Calculated properties

PBEsol+D3(BJ) predicts that CuHgCl4 (P-4m2) (remark: doubtful) has a density of states within about 0.2 eV of the Fermi level of 0.405 states/eV per atom and a spin polarisation near the Fermi level of -42.02 %.
Measurements on CoPt (P4/mmm) find an ordered moment of 1.7 μB (for Co, on a powder). TPSS predicts that L10 CoPt (P4/mmm) has a density of states within about 0.2 eV of the Fermi level of 0.956 states/eV per atom, a mean Fermi velocity of 4.024 10⁵ m/s, a spin polarisation near the Fermi level of -62.69 % and a largest spin moment on one atom of 2.034 μB.
DFT (PBE) predicts that CoAuSn8 (C222) has a density of states within about 0.2 eV of the Fermi level of 0.413 states/eV per atom, a shear modulus (Hill average) of 26.96 GPa and a Young's modulus (Hill average) of 69.55 GPa.
DFT (PBE) gives GeNiSi (F-43m) (at the lattice parameters of PtNiSi) a density of states within about 0.2 eV of the Fermi level of 0.344 states/eV per atom, a mean Fermi velocity of 7.733 10⁵ m/s and a largest spin moment on one atom of 0.000 μB.
DFT-LDA gives NiAl2 (I4/mmm) a density of states within about 0.2 eV of the Fermi level of 0.252 states/eV per atom and a mean Fermi velocity of 8.126 10⁵ m/s.
TPSS predicts that WSb2 (Pnnm) has a density of states within about 0.2 eV of the Fermi level of 0.770 states/eV per atom.
rev-vdW-DF2 predicts that NbWMoSi6 (Fmm2) has a density of states within about 0.2 eV of the Fermi level of 0.293 states/eV per atom.
Experimentally, Co (P63/mmc) has a shear modulus of 76.4 GPa (hcp), a Young's modulus of 211 GPa (hcp) and a C11 of 307.1 GPa (hcp, single crystal, 298 K, adiabatic). DFT (PBEsol) predicts that hcp Co has a density of states within about 0.2 eV of the Fermi level of 0.839 states/eV per atom, a mean Fermi velocity of 3.784 10⁵ m/s, a spin polarisation near the Fermi level of -61.19 %, a shear modulus (Hill average) of 120.9 GPa, a Young's modulus (Hill average) of 311.2 GPa and an elastic constant C11 of 412.7 GPa.
SCAN gives ordered CuSe0.5Te0.5 (P-6m2) a density of states within about 0.2 eV of the Fermi level of 0.550 states/eV per atom and a mean Fermi velocity of 6.326 10⁵ m/s.
DFT (r2SCAN) gives SnGe6Pb (Pm) (+2% isotropic strain within the (100) plane) a density of states within about 0.2 eV of the Fermi level of 0.087 states/eV per atom.
DFT (r2SCAN) gives Zn2Al5 (C2/m) (-1.5% biaxial strain in the (001) plane) a density of states within about 0.2 eV of the Fermi level of 0.352 states/eV per atom and a mean in-plane stress, positive in tension of -1.865 GPa.
DFT (r2SCAN) predicts that CuBeCl4 (P-4m2) has a density of states within about 0.2 eV of the Fermi level of 0.320 states/eV per atom, a spin polarisation near the Fermi level of -80.39 % and a largest spin moment on one atom of 0.533 μB.
DFT (PBEsol) predicts that hcp Cu (P63/mmc) has a density of states within about 0.2 eV of the Fermi level of 0.324 states/eV per atom and a mean Fermi velocity of 9.686 10⁵ m/s.
DFT (PBEsol) gives Ba6ZrSnO2 (P4/mmm) a density of states within about 0.2 eV of the Fermi level of 1.167 states/eV per atom.
DFT (PBEsol) gives TiPt3Si4 (Pm) (+3% biaxial (001) strain at constant perpendicular cell length) a density of states within about 0.2 eV of the Fermi level of 0.577 states/eV per atom.
DFT (PBEsol) gives ZrV3Si2Ge2 (Pm) (at the lattice parameters of ZrTi3Si2Ge2) a density of states within about 0.2 eV of the Fermi level of 0.939 states/eV per atom and a largest spin moment on one atom of 0.023 μB.